RuLa2LiO6 (space group P21/c), -2.25% (010) biaxial strain
functional: HSE06@PBE
net moment: 0.30 μB/atom

NbHf2TiO8 (space group P2), uniaxially strained by -0.75% along [010]
functional: vdW-DF-cx
net moment: 0.06 μB/atom

ilmenite-type MnSnO3, under an applied pressure of 7.5 GPa
functional: revPBE
net moment: 0.00 μB/atom

Ni3Pt (space group Pmmm)
functional: PBE
net moment: 0.59 μB/atom
expt.: Ni0.75Pt0.25 (alloy): saturation moment per atom 0.44 μB

Co9Fe (space group P-6m2)
functional: PBEsol
net moment: 1.67 μB/atom

K2AgFeH6 (space group P4/mmm)
functional: PBE
net moment: 0.22 μB/atom

FeSbAsS (space group P4/nmm)
functional: PBE
net moment: 0.47 μB/atom

Ni2CrHfB2 (space group P-62m)
functional: PBE
net moment: 0.19 μB/atom

ReK2F4Cl2 (space group P4/mmm), under an applied pressure of 3 GPa
functional: vdW-DF-cx
net moment: 0.31 μB/atom

In2GdCa2P4 (space group Pnnm)
functional: PBE+U
net moment: 0.83 μB/atom

cobalt(IV) oxide, two-dimensional structure, in-plane uniaxial ε = +0.8%, ⊥ shortest lattice translation
functional: LDA
remark: doubtful: the smearing may have much effect on the result
net moment: 0.31 μB/atom

Ni3BiF12 (space group Im-3m)
functional: PBE+U
net moment: 0.31 μB/atom

RhMnAgO4 (space group Imma)
functional: r2SCAN
net moment: 0.43 μB/atom

Mn2Sr3Ba3N6 (space group P-6), +3% (0001) biaxial strain
functional: revPBE
net moment: 0.15 μB/atom

CaFeAlO4 (space group Ccc2)
functional: r2SCAN
net moment: 0.00 μB/atom

D03 NiFe3
functional: r2SCAN
net moment: 2.30 μB/atom

SnCuCe (space group P63mc)
functional: PBEsol
net moment: 0.29 μB/atom
expt.: saturation moment per atom 0.3333 μB (in a saturating field, 5 K, VSM magnetisation at 80 kOe)

CoZnOS (space group P3m1), +2.4% biaxial strain in the (0001) plane
functional: LDA+U
net moment: 0.75 μB/atom

AuCeSb2 (space group P4/nmm)
functional: LDA
net moment: 0.11 μB/atom
expt.: saturation moment per atom 0.41 μB (single crystal, in a saturating field, along c, saturation magnetization near 7 T along the easy c axis)

VWO5 (space group Amm2)
functional: PBE
net moment: 0.12 μB/atom

Heusler SnCo2Ti (space group Fm-3m), under an applied pressure of 3 GPa
functional: PBE
net moment: 0.50 μB/atom
expt.: SnCo2Ti (Fm-3m): net moment 0.492 μB/atom (at 5 K, by SQUID magnetometry, on a polycrystal)

Co2Hf (space group Fd-3m)
functional: PBE
remark: doubtful
net moment: 0.41 μB/atom

CoCuBaAs2 (space group I-4m2)
functional: PBE
net moment: 0.16 μB/atom

Ni3SO6 (space group R3), -0.75% (0001) biaxial strain
functional: PBE
remark: not the ground state
net moment: 0.60 μB/atom

CuCdO2 (space group R3m)
functional: LDA
net moment: 0.00 μB/atom

TaTiO4 (space group P-421m), -1.5% (001) biaxial strain
functional: SCAN
net moment: 0.17 μB/atom

Co3Fe (space group Pmm2), +1% biaxial strain in (001), no Poisson relaxation
functional: rev-vdW-DF2
net moment: 1.77 μB/atom

FeNa2O3 (space group Cmc21), +1% (001) biaxial strain
functional: PBE0
net moment: 0.00 μB/atom

VScSe2Te2 (space group P-6m2)
functional: PBE+D3(BJ)
net moment: 0.20 μB/atom

TiMnCl6, two-dimensional structure, -2.4% in-plane biaxial strain
functional: PBE
net moment: 0.62 μB/atom

MnBaGe (space group P4/nmm), -2.4% biaxial strain in (001), no Poisson relaxation
functional: PBE
net moment: 0.00 μB/atom

Co7Cu (space group P4/mmm)
functional: PBEsol
remark: doubtful
net moment: 1.41 μB/atom